First-principles data

compound & symmetry & system & theory & remark & result & measured \\
\hline
CuYO₃ & R-3c, No. 167 & - & OFR2 & - & electronic DOS in a window of about ±0.2 eV centered on the Fermi energy 0.240 states/eV per atom & - \\
orthorhombic iodine & - & - & PBEsol+D3(BJ) & - & conduction-band effective mass 0.41 m0 & - \\
TaHf₅C₆ & C2/m, No. 12 & - & r2SCAN & - & electronic DOS in a window of about ±0.4 eV centered on the Fermi energy 0.151 states/eV per atom & - \\
TaHfS₂Se₂ & C2/m, No. 12 & (100) plane strained biaxially by -2.25%, remaining dimensions unchanged & rev-vdW-DF2 & - & electronic DOS in a window of about ±0.2 eV centered on the Fermi energy 0.339 states/eV per atom; strain energy 12.69 meV/atom; average of the two in-plane principal stresses (tension taken as positive) -4.194 GPa & - \\
KCdPS4 & I-4 & - & HSE06 & - & conduction-band effective mass 0.58 m0 & - \\
Co₉WVTi & R3m, No. 160 & - & r2SCAN & - & lattice parameter a 5.002 angstrom; cell parameter along the c axis 18.23 angstrom; density 10.26 g cm⁻³; mean distance to the closest neighbouring atom 2.438 angstrom; smallest first-neighbour distance of tungsten 2.498 angstrom; d_max from W to its first coordination shell 2.542 angstrom & - \\
NbTi₂N₃ & Immm, No. 71 & - & PBEsol & - & electronic DOS in a window of about ±0.2 eV centered on the Fermi energy 0.420 states/eV per atom & - \\
n-decane (C₁₀H₂₂) & - & - & rVV10 & - & GH 5.02 GPa; VRH Young's modulus 13.21 GPa; Poisson's ratio νH in the Hill approximation 0.315 & - \\
PtNi2Si6 & I4/mmm & - & MS2 & doubtful: it includes the strain energy of another functional's geometry & E_form -0.2 eV/atom & - \\
Sn₆SiGe₃ & Imm2, No. 44 & under an applied pressure of 0.5 GPa & PBEsol & - & cell volume per atom 29 Å³ per atom & - \\
wolframite indium tantalate & - & -3% uniaxial strain parallel to [100] & PBEsol & - & strain energy 4.724 meV/atom; longitudinal stress in uniaxial tension (+) or compression (−) -3.917 GPa & - \\
manganese(II) oxide (MnO) & R-3m, No. 166 & -1.2% biaxial strain parallel to (0001) & r2SCAN & - & cell volume per atom 11 Å³ per atom & unstrained MnO (Fm-3m): volume = 10.99 Å³/atom (diffraction) \\
AlPd₃AgNi & P-6m2, No. 187 & - & EAM (force field) & - & lowest q = 0 optical phonon frequency ν_opt (minus sign if imaginary) -58.50 cm⁻¹ & - \\
NiKO₆I & P312, No. 149 & -1.2% uniaxial strain parallel to [0001] & HSE06 & - & calculated energy band gap 3.2 eV & - \\
MgAgInSe2S & P1 & P1 order with 50% unlike pairs & PBEsol & - & cell volume per atom 26 Å³ per atom & - \\
C₈H₁₀N₂ & P2₁/c, No. 14 & under an applied pressure of 4 GPa & GW (G₀W₀@PBEsol) & - & calculated energy band gap 8.6 eV & - \\